DFT results

According to HSE06, Ca₇SiSb₂O₂ (I4/mmm) has a calculated direct band gap of 0.99 eV.
Experimentally, MgGeN2 (Pna21) has a band gap of 4.28 eV (film, optical transmittance) and a density of 4.41 g/cm³ (X-ray density, X-ray powder diffraction). According to r2SCANh, MgGeN₂ (I4̄2d) has a calculated direct band gap of 3.97 eV, a density of 4.46 g/cm³ and a formation energy ΔEcp relative to the most competing phases of 28 meV atom⁻¹.
When BaTiO3 (P4mm) is measured, the smallest direct gap is 3.05 eV (298 K, optical absorption). When BaTiO3 (tetragonal, P4mm) is measured, the density is 5.9988 g/cm³ (single crystal, 298 K). According to r2SCANh, rhombohedral BaTiO₃ (R3m) has a calculated direct band gap of 4.10 eV, a density of 5.99 g/cm³ and a formation energy ΔEcp relative to the most competing phases of -40 meV atom⁻¹.
Experimentally, SiO2 (P42/mnm) has an optical gap of 8.75 eV (single crystal, 290 K, optical absorption threshold). According to PBE, SiO2 (C2) has a calculated direct band gap of 5.67 eV.
According to r2SCAN+rVV10, BaAg₄Te₃ (Cmcm) has a calculated direct band gap of 0.49 eV.
According to r2SCAN+rVV10, MoI₂Cl (Cmcm) has a calculated direct band gap of 1.74 eV.
Measurements on ZnIn2S4 (hexagonal, P63mc) find a band gap of 2.5 eV (powder, 300 K, UV-Vis diffuse reflectance). According to HSE06, cubic ZnIn₂S₄ (Fd3̄m) has a calculated direct band gap of 2.56 eV.
In experiments on TeO2 (alpha-TeO2 (paratellurite), P41212), the smallest direct gap is 3.79 eV (powder, diffuse reflectance spectroscopy). At the HSE06 level, TeO2 (Fdd2) shows a calculated direct band gap of 5.20 eV.
At the HSE06 level, K2HgIBr3 (P21) shows a calculated direct band gap of 3.39 eV.
At the r2SCAN+rVV10 level, Rb₂AgFeCl₆ (I4/m) shows a calculated direct band gap of 0.61 eV.
At the r2SCAN+rVV10 level, CsAlS₂ (C2/c) shows a calculated direct band gap of 4.14 eV.
At the HSE06 level, K₃P₇S₁₉ (P2₁) shows a calculated direct band gap of 3.03 eV.
According to r2SCAN0, ordered Cs₀.₅Li₀.₅F (Ima2) has a calculated direct band gap of 9.79 eV, a density of 4.29 g/cm³ and a formation energy ΔEcp relative to the most competing phases of 64 meV atom⁻¹.
At the r2SCAN+U level, Cs4Co3O8 (P-4) shows a calculated direct band gap of 0.89 eV.
At the HSE06 level, BiSnO₂Br (P4/mmm) shows a calculated direct band gap of 0.88 eV.
According to HSE06, Tl₂CdSnTe₄ (I4̄2m) has a calculated direct band gap of 1.12 eV and a density of 7.03 g/cm³.